Calculated properties

1. perovskite TbRhO$_3$: r2SCAN meta-GGA shear modulus 78.1 GPa, Young's modulus 208 GPa, Poisson ratio 0.33, density 8.97 g/cm³, hydrostatic bulk modulus 204 GPa, universal anisotropy index 0.89
2. Fe5Sn (C2/m): r2SCAN meta-GGA shear modulus 75.6 GPa, Young's modulus 195 GPa, Poisson ratio 0.29, density 8.40 g/cm³, hydrostatic bulk modulus 153 GPa, universal anisotropy index 1.6
3. Sr$_6$YAl(BO$_3$)$_6$ (R$\bar{3}$): r2SCAN meta-GGA shear modulus 50.2 GPa, Young's modulus 128 GPa, Poisson ratio 0.27, density 4.25 g/cm³, hydrostatic bulk modulus 91.3 GPa, universal anisotropy index 0.21
4. triclinic KZn(HPO4)(H2PO4)·H2O (P-1): r2SCAN meta-GGA shear modulus 12.5 GPa, Young's modulus 32.7 GPa, Poisson ratio 0.31, density 2.59 g/cm³, hydrostatic bulk modulus 26.9 GPa, universal anisotropy index 2.2
5. Sb$_2$Te$_3$ (C2/m): r2SCAN+rVV10 shear modulus 10.4 GPa, Young's modulus 26.9 GPa, Poisson ratio 0.29, density 6.25 g/cm³, hydrostatic bulk modulus 19.0 GPa, universal anisotropy index 12; vs expt.: Sb2Te3 (R-3m): shear modulus = 18 GPa (polycrystal, 300 K, resonant ultrasound), Young's modulus = 45 GPa (polycrystal, 300 K, resonant ultrasound), bulk modulus = 44.8 GPa (single crystal); Sb2Te3 (tetradymite, R-3m): density = 6.44 g/cm³
6. LaPdCuZn (R3m): r2SCAN meta-GGA shear modulus 28.0 GPa, Young's modulus 75.2 GPa, Poisson ratio 0.34, density 7.75 g/cm³, hydrostatic bulk modulus 79.6 GPa, universal anisotropy index 0.36
7. Ti$_8$Al$_4$CN$_3$ (P$\bar{3}$m1): r2SCAN meta-GGA shear modulus 128 GPa, Young's modulus 304 GPa, Poisson ratio 0.19, density 4.27 g/cm³, hydrostatic bulk modulus 162 GPa, universal anisotropy index 0.03
8. TbNi2B2 (C2/c): r2SCAN meta-GGA shear modulus 72.6 GPa, Young's modulus 191 GPa, Poisson ratio 0.32, density 8.22 g/cm³, hydrostatic bulk modulus 173 GPa, universal anisotropy index 0.85